Experimentally, unstrained SiO2 (P3221) has a volume of 12.54 Å³/atom (diffraction).
Q: What does PET-OMAD-S (machine-learned potential) give for silica (SiO2) (Ima2, orthorhombic) (under uniaxial strain of +1% in the [100] direction)?
A: The average volume per atom is 18.2 Å3/atom.